DFT results

[vdW-DF2] rhombohedral Ru2MnSb (R-3m): mean density of states in a window of roughly ±0.4 eV centred on EF = 0.547 states/eV per atom, highest spin magnetic moment among all atomic sites = 3.615 μ_B [measured: Ru2MnSb (Fm-3m): ordered moment = 4.4 μB (for Mn, neutron diffraction)]
[r²SCAN] MgZnTe2 (P-4m2): volume per atom = 31.1 A^3/atom
[HSE] 33R-carborundum, +1% equibiaxial strain in (11-20): calculated direct band gap = 4.071 eV [measured: unstrained SiC (3C, F-43m): smallest direct gap = 5.8 eV (X5v-X1c critical point transition, assigned with band calculation, reflectivity)]
[GGA-PBEsol] CaTaO3 (Imma): mean density of states in a window of roughly ±0.4 eV centred on EF = 0.325 states/eV per atom
[HSE] Sc6Zn2HgAl3 (Cmmm): mean density of states in a window of roughly ±0.4 eV centred on EF = 0.439 states/eV per atom, highest Γ-point phonon frequency of the simulation cell = 307.6 cm^-1, alloy formation enthalpy from the P4/mmm parent compounds Sc2ZnAl and Sc2HgAl = 3.931 meV/atom
[WC] monoclinic discandium trisulfide (C2/m), under uniaxial strain of -1.5% in the [010] direction: volume per atom = 20.5 A^3/atom
[DFT-LDA] tetragonal Al4CuSi (I41/amd): mean density of states in a window of roughly ±0.4 eV centred on EF = 0.317 states/eV per atom
[AM05] monoclinic ZrSnNa2S4 (P2/m): calculated band-gap energy = 0.00 eV
[MACE-MPA-0 (machine-learned potential)] tetragonal SnGe2SiTe8 (P-4): elastic modulus C44 = 10.26 GPa, ν (Hill average) = 0.310, longitudinal sound speed in the polycrystalline material = 2.116 km s⁻¹, polycrystalline transverse sound velocity = 1.111 km s⁻¹, Debye temperature from elastic constants = 111.8 K
[rVV10] HgSnGaF6 (P3): elastic modulus C33 = 30.01 GPa, elastic modulus C44 = 11.87 GPa, ν (Hill average) = 0.315, longitudinal sound speed in the polycrystalline material = 2.678 km s⁻¹, polycrystalline transverse sound velocity = 1.393 km s⁻¹, Debye temperature from elastic constants = 189.2 K
[HSE] orthorhombic BiLi2Rb4Sb (Amm2), under uniaxial strain of +3% in the [001] direction: distance from Sb to its farthest first-shell neighbor = 2.703 Å, mean ε_trans = -0.809 %
[DFT-LDA] rhombohedral InHgPTe (R3m), -1.5% equibiaxial strain in (10-10): volume per atom = 28.5 A^3/atom
[HSE06+D3(BJ)] skippenite (Bi2Se2Te), sheared by +1.2% between the [1-100] and [11-20] axes (remark: without LO-TO splitting): highest-frequency Γ mode without LO–TO splitting = 181 cm^-1 [measured: unstrained Bi2Se2Te (rhombohedral tetradymite-type, R-3m): highest zone-centre phonon = 159 cm⁻¹ (300 K, polarised micro-Raman)]
[r²SCAN] rhombohedral LaYO3 (R32): volume per atom = 16.0 A^3/atom
[vdW-DF2] orthorhombic TiHfZrO (Immm): mean density of states in a window of roughly ±0.4 eV centred on EF = 0.626 states/eV per atom, alloy formation enthalpy from the Cmmm parent compounds ZrTi2O and ZrHf2O = -3.536 meV/atom
[GGA-PBEsol] ZnAg2SiS4 (Pmn21): hole conductivity effective mass (directional harmonic mean) = 1.081 m0, isotropic shear modulus μ (Hill approximation) = 22.33 GPa, modulus of elasticity (Hill average) = 60.65 GPa, ν (Hill average) = 0.358, longitudinal sound speed in the polycrystalline material = 4.731 km s⁻¹